DFT-PBEsol run on AgSn4 (Ccce) finished: formation enthalpy = -0.02 eV atom⁻¹
PET-OMat-S (machine-learned potential) run on NpCuPO (P4/nmm), +0.8% uniaxial strain along [001] finished: strain-induced change in total energy = 0.312 meV/atom, stress along the uniaxial loading direction (positive for tension) = 0.900 GPa
PBEsol+DMFT run on HfCrN (P4/nmm), +2% uniaxial strain along [001] finished: largest paramagnetic-state d-shell local moment at long times = 0.354 μB, largest instantaneous d-electron local moment = 2.023 μB, quasiparticle mass enhancement factor m*/m_b = 1.392
DFT-PBEsol run on SrFeSn3 (I4mm) finished: net magnetization = 0.26 μB/atom
DFT-PBEsol run on Co3Bi (I4/mmm) finished: volume = 13.1 Å^3/atom
PET-OMat-S+D3(BJ) (machine-learned potential) run on Bi2SbTe3 (P-3m1) finished: formation enthalpy = -0.18 eV atom⁻¹
DFT-HSE06 run on Cu2ZrTe3 (Imm2) finished: m_e* = 0.69 mₑ
DFT-PBEsol run on Nb2V3Pt (Cmmm) finished: volume = 14.8 Å^3/atom
DFT-HSE06 run on ZrNbCN (Pmma), -0.5% biaxial strain in the (001) plane finished: electronic density of states near the Fermi level (within about 0.2 eV) = 0.154 states/eV per atom
AM05 run on MgAg2ZrSe4 (I-4) finished: m_e* = 0.81 mₑ
DFT-HSE06 run on Ti2Nb4Mo8AlAg (C2/m), -1.6% uniaxial strain along [100] finished: electronic density of states near the Fermi level (within about 0.4 eV) = 0.743 states/eV per atom, strain-induced change in total energy = 2.956 meV/atom, stress along the uniaxial loading direction (positive for tension) = -3.676 GPa
rigid-ion Morse (force field) run on lithium aluminate (P63/mmc), at 8 GPa finished: volume = 9.5 Å^3/atom; vs experiment: LiAlO2 (P41212) at ambient pressure: volume = 10.52 Å³/atom (diffraction)